Benchmark for 1T-SnSe2

### Density
| source | value | notes |
|---|---|---|
| HSE06+D3 | 5.766 g/cm³ | calculated |
| vdW-DF-cx | 5.96 g/cm³ | calculated |
| rVV10 | 5.668 g/cm³ | calculated |
| rev-vdW-DF2 | 5.829 g/cm³ | calculated |
| r2SCAN+rVV10 | 5.82 g/cm³ | calculated |
| r2SCAN+D3(BJ) | 5.824 g/cm³ | calculated |
| PBEsol | 5.943 g/cm³ | calculated |
| PBE+D3(BJ) | 5.988 g/cm³ | calculated |
| optB86b-vdW | 5.84 g/cm³ | calculated |
| experiment | 6.01 g/cm³ | trigonal |

### Lattice constant c
| source | value | notes |
|---|---|---|
| r2SCAN+D3 | 6.227 Å | calculated |
| PBE | 7.015 Å | calculated |
| vdW-DF-cx | 6.051 Å | calculated |
| OFR2 | 6.283 Å | calculated |
| HSE06 | 6.935 Å | calculated |
| r2SCAN | 6.527 Å | calculated |
| rev-vdW-DF2 | 6.094 Å | calculated |
| LDA | 5.889 Å | calculated |
| r2SCAN0 | 6.567 Å | calculated |
| PBEsol | 6.149 Å | calculated |
| r2SCAN+D3(BJ) | 6.222 Å | calculated |
| PBE0 | 6.958 Å | calculated |
| PBE+D3 | 6.01 Å | calculated |
| vdW-DF3-opt2 | 6.047 Å | calculated |
| experiment | 6.09 Å | X-ray diffraction |